Benchmark for Li8Sm7Ge10 (Cmmm)

Volume
- measured: 19.68 Å³/atom (200 K, diffraction)
- calculated, r²SCAN: 19.76 Å³/atom